Crystal, Symmetry, measured, Theory, Result
Li3NiCoMnO6, C2, -, optB86b-vdW, a 4.962 Å; lattice parameter b 8.591 Å; lattice constant c 4.991 Å; β angle 109.47 °
β-lead(IV) oxide, -, "a = 4.946, c = 3.379 Å (rutile)", DFT (PBE), a 5.089 Å; lattice constant c 3.445 Å
CsCuZrS3, Cmcm, "a = 3.781 Å (single crystal, 293 K, single-crystal X-ray diffraction, on the paper's own axes)", DFT (PBEsol), a 3.736 Å; lattice parameter b 15.243 Å; lattice constant c 9.718 Å
C15 LaRh2, -, a = 7.647 Å (diffraction), revPBE, a 7.742 Å